DFT results

r2SCAN+D3(BJ)-ATM run on Hf2V3Rh [R-3m] finished: volume = 16 Å³ per atom
r2SCAN+D3(BJ) run on HfVPt2Se8 [P2/m], alternating spin-up and spin-down (010) planes finished: volume = 22 Å³ per atom
rev-vdW-DF2 run on Sn3Se5Te [R3] finished: volume = 27 Å³ per atom
rev-vdW-DF2 run on C10H10AuN2S8 [P-1] finished: volume = 13 Å³ per atom [expt.: volume = 13.30 Å³/atom (150 K, diffraction)]
rigid-ion Morse (force field) run on BaSr2Ti3O9 [P4/mmm], ε_biax = +0.5% in the (100) plane finished: volume = 12 Å³ per atom
DFT-r2SCAN run on La4PdAuSn8 [Cm] finished: volume = 28 Å³ per atom
SCAN run on CaSb2O4 [I4/mmm] finished: volume = 15 Å³ per atom
r2SCAN+D3(BJ) run on NbSn2Se6 [C2/m] finished: volume = 25 Å³ per atom
DFT-r2SCAN run on Fe5Ir [Cmmm], at 7.5 gigapascals finished: volume = 12 Å³ per atom
PET-OMat-S (machine-learned potential) run on PdCu2Si [P4/mmm] finished: volume = 13 Å³ per atom
PET-OMat-S (machine-learned potential) run on Pb4Zn2Se5Te [P-3m1] finished: volume = 27 Å³ per atom
DFT-PBEsol run on ilmenite-type ZnGeO3 finished: volume = 10 Å³ per atom
DFT-PBEsol run on CaTiO3 [P4mm] finished: volume = 12 Å³ per atom [expt.: CaTiO3 (Pnma): volume = 11.18 Å³/atom (diffraction)]
DFT-PBEsol run on Cu2CdGeS4 [C2] finished: volume = 19 Å³ per atom [expt.: Cu2CdGeS4 (Pmn21): volume = 19.85 Å³/atom (diffraction)]
DFT-r2SCAN run on CoPdNi [Imm2] finished: volume = 12 Å³ per atom
PET-OMat-S (machine-learned potential) run on Ti2Co3Cu [R-3m] finished: volume = 13 Å³ per atom